RbNaS (P4/nmm): calculated and measured properties

### Volume
| source | value | notes |
|---|---|---|
| expt. | 27.78 Å³/atom | diffraction |
| PET-MAD-S 1.6 (machine-learned potential) | 27.58 Å³/atom | calculated |
| MS0 | 27.83 Å³/atom | calculated |
| MACE-MPA-0 (machine-learned potential) | 28.5 Å³/atom | calculated |
| PBE | 28.58 Å³/atom | calculated |
| vdW-DF | 29.7 Å³/atom | calculated |
| vdW-DF3-opt2 | 27.3 Å³/atom | calculated |
| PBEsol | 27.18 Å³/atom | calculated |
| HSE06 | 27.98 Å³/atom | calculated |
| r2SCAN | 27.79 Å³/atom | calculated |
| AM05 | 28.02 Å³/atom | calculated |
| RPBE | 30.68 Å³/atom | calculated |
| PBEsol+D3(BJ) | 25.49 Å³/atom | calculated |
| r2SCAN+D3(BJ)-ATM | 27.2 Å³/atom | calculated |
| LDA | 25.68 Å³/atom | calculated |

### Lattice constant a
| source | value | notes |
|---|---|---|
| expt. | 4.711 Å | anti-PbFCl |
| expt. | 4.696 Å | diffraction |
| PBEsol | 4.649 Å | calculated |
| r2SCAN | 4.69 Å | calculated |
| HSE06 | 4.704 Å | calculated |

### Lattice constant c
| source | value | notes |
|---|---|---|
| expt. | 7.559 Å | diffraction |
| expt. | 7.56 Å | anti-PbFCl |
| PBEsol | 7.541 Å | calculated |
| HSE06 | 7.588 Å | calculated |
| r2SCAN | 7.556 Å | calculated |